According to HSE06, HgZn4S2Se3 (No. 160) has a calculated smallest direct gap of 1.801 eV.
According to HSE06, Co4P4SeS3 (No. 146) (+2.4% biaxial strain in the (10-10) plane, other dimensions held) has a calculated smallest direct gap of 2.192 eV.
At the HSE06 level, In2AlAs3 (No. 186) shows a calculated smallest direct gap of 1.006 eV.
According to HSEsol, Ge3P4 (P-43m) (on the lattice of Si3P4) has a calculated smallest direct gap of 0.504 eV.
Measurements on Al0.5In0.5P (alloy, F-43m) find a smallest direct gap of 2.69 eV (film, 5 K). According to M11, InAlP2 (R3m) (+3% biaxial strain in the (11-20) plane) has a calculated smallest direct gap of 6.420 eV.
At the PBEsol0 level, KLuO2 (No. 194) shows a calculated smallest direct gap of 6.010 eV.
At the HSE06 level, In3Al2P3As2 (No. 160) (at 3 GPa) shows a calculated smallest direct gap of 1.662 eV.
In the lab, MoO3 (orthorhombic alpha-MoO3, Pnma) shows a smallest direct gap of 3.2 eV (nanostructure, diffuse reflectance spectroscopy). According to mBJ, molybdenum(VI) oxide-II (+1.5% uniaxial strain along [001]) has a calculated smallest direct gap of 3.540 eV.
According to TASK, NaAlS2 (No. 164) has a calculated smallest direct gap of 4.774 eV.
According to rVV10, B7NP6 (R3) (on the lattice of B7NAs6) has a calculated smallest direct gap of 2.727 eV.
According to PBEsol, InGaAlN3 (No. 156) has a calculated smallest direct gap of 0.817 eV.
At the evGW0@r²SCAN level, indium niobate (InNbO4) (No. 13) shows a calculated smallest direct gap of 5.205 eV.
According to HSE06, Al6P5As (P3m1) has a calculated smallest direct gap of 3.033 eV.
According to HSE06, InAl4SbAs4 (No. 160) (-1% biaxial strain in the (11-20) plane) has a calculated smallest direct gap of 1.376 eV, an energy relative to the unstrained cell of 2.231 meV/atom and a mean in-plane stress, positive in tension of -1.427 GPa.
At the HSE12s level, ZnMoN2 (P63/mmc) (-1.5% biaxial strain in the (10-10) plane) shows a calculated smallest direct gap of 2.475 eV.
At the r²SCAN+rVV10 level, tetragonal scheelite BVO (-3% biaxial strain in the (110) plane) shows a calculated smallest direct gap of 2.270 eV.
According to HSE06, TaNiGa (No. 216) (+2% biaxial strain in the (001) plane, other dimensions held) has a calculated smallest direct gap of 0.371 eV, an energy relative to the unstrained cell of 15.61 meV/atom and a mean in-plane stress, positive in tension of 7.741 GPa.
When Ga0.75Al0.25N (alloy, P63mc) is measured, the band gap is 3.95 eV (film, 106 nm, 300 K, spectroscopic ellipsometry). According to mBJ, ordered Ga0.75Al0.25N (No. 121) (-3% uniaxial strain along [001]) has a calculated smallest direct gap of 3.408 eV.
According to r2SCAN, Cd5Mg3Se4Te4 (No. 160) has a calculated smallest direct gap of 0.909 eV.
At the rVV10 level, Se2S (No. 5) (+0.5% biaxial strain in the (010) plane) (remark: doubtful: it relaxed to a cell whose proportions differ from the given one's by over 8%) shows a calculated smallest direct gap of 0.995 eV.
When AgInS2 (chalcopyrite, I-42d) is measured, the band gap is 1.91 eV (300 K, direct, photoconductivity). At the revPBE0 level, AgInS2 (P-4m2) shows a calculated smallest direct gap of 2.093 eV.
According to DD-r²SCANH, K2TeO3 (P321) has a calculated smallest direct gap of 6.699 eV.
At the r2SCAN level, HgMg3STe3 (No. 38) shows a calculated smallest direct gap of 0.954 eV.
At the DD-RSH-CAM level, KMgCuS2 (No. 13) (+4.5% shear strain between [001] and [010]) shows a calculated smallest direct gap of 4.887 eV.
According to LDA, GeSi5 (P3m1) has a calculated smallest direct gap of 1.397 eV.
At the HSE06 level, Li2AlCoO4 (No. 10) shows a calculated smallest direct gap of 4.434 eV.
At the HSE06 level, Mg2CdZn2S5 (No. 119) (-1.5% biaxial strain in the (001) plane) shows a calculated smallest direct gap of 3.386 eV.
At the PBEsol level, titanium orthosilicate (TiSiO4) (No. 82) shows a calculated smallest direct gap of 4.404 eV.
At the HSE06 level, RuAsTe (No. 14) shows a calculated smallest direct gap of 1.230 eV.
At the PBEsol level, Cu2CdSiS2Te2 (Fmm2) (at 2 GPa) shows a calculated smallest direct gap of 0.433 eV.
At the RS-DDH level, CsCuGe2 (No. 131) shows a calculated smallest direct gap of 1.589 eV.
According to evGW@r²SCAN, CaMg2Ga2N4 (No. 8) has a calculated smallest direct gap of 3.237 eV.